First-principles data

1. Ni2MgO4 [I41/amd, no. 141], Ca_Mg center, 1/4 substitution: LDA (remark: doubtful: it includes the strain energy of another functional's geometry) substitution energy -0.35 eV
2. AlZr3C2 MAX phase, Ga_Al center, 1/6 substitution: N12 density of states within about 0.4 eV of the Fermi level 0.314 states/eV per atom
3. wolframite-type NiMoO4 [P2/c], Li substituting for Ni, 12.5% Li: HSE06 (remark: not the ground state) calculated widest gap near the Fermi level 2.643 eV, calculated gap between filled and empty levels 0.000 eV, net spin moment of the cell 13 μB, largest spin moment on one atom 1.687 μB; vs measured: undoped NiMoO4 (P2/c): band gap = 1.7 eV (polycrystal, 295 K, optical reflectance edge)
4. Ba3NiO4 [R-3c], As substituting for O (next to 1 Ni), 1 in 16: r²SCAN+rVV10 calculated widest gap near the Fermi level 0.420 eV, calculated gap between filled and empty levels 0.420 eV
5. Ta5WMo4 [P4/mmm], (110) surface, 4.5 Å film: r²SCAN surface energy 2.99 J/m2
6. AlB2-type VB2 [P6/mmm, no. 191], Te_B center, 3.12% Te doping: PBEsol density of states within about 0.4 eV of the Fermi level 0.475 states/eV per atom
7. BiCuYb [P63mc, no. 186]: r²SCAN (remark: doubtful) formation energy -0.55 eV/atom
8. MnPd9Au2 [P4/mmm], Pt substituting for Au, 1 in 8: r²SCAN lattice constant a 3.931 Å, lattice constant c 11.87 Å, mean distance from the doped site to its 12 nearest neighbours 2.779 Å, change in volume per atom -0.264 %
9. Sc5Sb4Bi [Immm, no. 71], Vac_Sc^× center (site 1 of 3), 30-atom simulation cell, with respect to the elemental phases: MACE-MPA-0 (machine-learned potential) formation energy 3.04 eV
10. PdRh2MgB [P4/mmm, no. 123], Pd_Rh^× center, 30-atom simulation cell, with respect to the elemental phases: r²SCAN formation energy -0.40 eV
11. SrRbCl2Br(100) surface [P4/mbm, no. 127], 11.4 Å thin film: HSE06 ionization energy 7.55 eV
12. Sc2Te3(11-20) surface [R-3, no. 148], 10.6 Å thin film: SCAN ionization energy 5.70 eV
13. hexagonal CrSi2, Ca_Cr center, 1/9 substitution: MS-B86bl (remark: doubtful: it includes the strain energy of another functional's geometry) substitution energy 4.94 eV
14. Sn4Cu3Ag9 [Pm, no. 6]: optB88-vdW (remark: doubtful) density of states within about 0.4 eV of the Fermi level 0.292 states/eV per atom
15. Ir4TaMg3 [P4/mmm, no. 123], Vac_Ta^× center, 32-atom simulation cell, with respect to the elemental phases: PBEsol formation energy 5.85 eV
16. SnCdAg2S4 [I-42m, no. 121], Pb_Sn center, 1/4 substitution: PBEsol (remark: doubtful) calculated widest gap near the Fermi level 0.275 eV